Calculated properties

| formula | symmetry | system | theory | remark | volume [Å³ per atom] | observed |
|---|---|---|---|---|---|---|
| Ag3AlS4 | Pmm2 | - | PET-OMat-S (machine-learned potential) | - | 22.3 | - |
| monoclinic In$_{2}$CaSiO$_{6}$ | Cc, no. 9 | - | PBEsol | - | 13.0 | - |
| rhombohedral WSiC$_{2}$ | R3m, no. 160 | -0.8% strain applied along the [1$\bar{1}$00] axis | PET-MAD-S 1.6 (machine-learned potential) | - | 11.3 | - |
| triclinic C$_{7}$H$_{5}$NO$_{5}$ | P$\bar{1}$, no. 2 | under biaxial strain of +0.75% in the (001) plane | PET-OMat-S+D3(BJ) (machine-learned potential) | - | 9.9 | unstrained C7H5NO5 (P-1): volume 10.21 Å³/atom (298 K, diffraction) |
| orthorhombic Al$_{3}$Au$_{3}$Zr$_{2}$Sc | Amm2, no. 38 | under biaxial strain of +1% in the (001) plane | r2SCAN-L | - | 18.8 | - |
| orthorhombic AuI | Cmcm, no. 63 | - | rev-vdW-DF2 | doubtful: it relaxed to a cell whose proportions differ from the given one's by over 8% | 33.8 | AuI (P42/ncm): volume 32.48 Å³/atom (diffraction) |
| tetragonal Ga$_{4}$AlCu$_{3}$Ca$_{2}$ | P$\bar{4}$m2, no. 115 | - | PBEsol | - | 17.7 | - |
| trigonal LuNaTe$_{2}$ | P3m1, no. 156 | P3m1 site ordering, fraction of unlike pairs = 25% | PET-OMAD-S (machine-learned potential) | - | 29.1 | - |
| tetragonal In$_{3}$Rh$_{2}$Ru | P4/mmm, no. 123 | - | MACE-MPA-0 (machine-learned potential) | - | 17.0 | - |
| hexagonal Fe$_{3}$UB$_{2}$ | P6/mmm, no. 191 | - | r²SCAN | - | 10.4 | volume 11.04 Å³/atom (diffraction) |
| Li8Hg | I4/mmm | - | r²SCAN | - | 18.5 | - |
| L12 SnNi$_{3}$ | - | under biaxial strain of +0.5% in the (001) plane | SevenNet-l3i5 (machine-learned potential) | - | 13.0 | unstrained SnNi3 (Pm-3m): volume 13.03 Å³/atom (diffraction) |
| trigonal Mo$_{4}$S$_{3}$SeTe$_{4}$ | P3m1, no. 156 | - | rev-vdW-DF2 | - | 21.6 | - |
| rhombohedral Sn$_{4}$AgPt$_{2}$ | R$\bar{3}$m, no. 166 | - | PBEsol | - | 21.8 | - |
| orthorhombic SnAlZnSc | Pmmm, no. 47 | - | HSE06 | - | 18.9 | - |
| trigonal Mn$_{6}$C | P$\bar{3}$1m, no. 162 | - | HSEsol | - | 9.3 | - |
| rhombohedral BiRh$_{4}$P$_{3}$S$_{4}$ | R3, no. 146 | - | PET-OMAD-S+D3(BJ) (machine-learned potential) | - | 15.5 | - |
| tetragonal Li$_{2}$AuS$_{2}$ | I4/mmm, no. 139 | - | r2SCAN+D3(BJ) | - | 18.0 | - |
| MgCd3Zr4Bi4 | Amm2 | - | PET-OMat-S (machine-learned potential) | - | 25.7 | - |
| Mn5B6 | Cmmm | spins ferromagnetic | r²SCAN | - | 8.2 | - |
| NiV2O6 | Cmmm | - | r²SCAN | - | 9.7 | NiV2O6 (P-1): volume 10.88 Å³/atom (diffraction) |
| trigonal Au$_{2}$PbBaAs$_{2}$ | P$\bar{3}$m1, no. 164 | - | PET-OMat-S (machine-learned potential) | - | 26.3 | - |
| AlB7N8 | Imm2 | - | rev-vdW-DF2 | - | 9.7 | - |
| trigonal PtLaSbO$_{6}$ | P$\bar{3}$1c, no. 163 | - | HSE06 | - | 13.8 | - |
| CuBGeS4 | I-4 | - | PBEsol | - | 17.5 | - |
| orthorhombic Al$_{3}$Cu$_{3}$Co$_{2}$ | Pmmm, no. 47 | - | PBEsol | - | 11.9 | - |
| rhombohedral Zn$_{2}$Cd$_{5}$S$_{6}$Se | R3m, no. 160 | - | Stillinger-Weber (force field) | - | 23.7 | - |
| NbAu7 | Fm-3m | - | PBEsol | - | 17.2 | - |
| rhombohedral CrVTi$_{3}$N$_{5}$ | R3m, no. 160 | under biaxial strain of -1% in the (0001) plane | r²SCAN | doubtful | 9.1 | - |
| monoclinic C$_{28}$H$_{22}$O$_{2}$S$_{4}$ | P2$_{1}$/c, no. 14 | external pressure of 1 GPa | r2SCAN+D3(BJ) | - | 9.8 | C28H22O2S4 (P21/c) at ambient pressure: volume 10.96 Å³/atom (173 K, diffraction) |
| rhombohedral SnLa$_{2}$CaO$_{6}$ | R$\bar{3}$, no. 148 | - | SG4 | - | 14.4 | - |
| monoclinic MoSnSSe$_{3}$ | Pm, no. 6 | - | rVV10 | - | 24.5 | - |